How well do first-principles methods describe Na8SnSb4 (Fd-3m)?

Volume
- calculated, r2SCAN+rVV10: 30.65 Å³/atom
- measured: 31.27 Å³/atom (diffraction)